Calculated properties

Formula, Space group, measured, Theory, Result
Si4CH3Cl, P3, -, HSE06+D3, theoretical band-gap energy 1.76 eV
S2SnSr, Pm, -, DFT-r2SCAN, mean atomic volume 25.9 Å3/atom
ordered In0.5Ga0.5N, P3m1, -, DFT-HSE06, magnetic moment 0.00 μB/atom
SeO2, Pmc21, "SeO2 (P42/mbc): volume = 14.75 Å³/atom (286 K, diffraction)", r2SCAN+rVV10, mean atomic volume 15.5 Å3/atom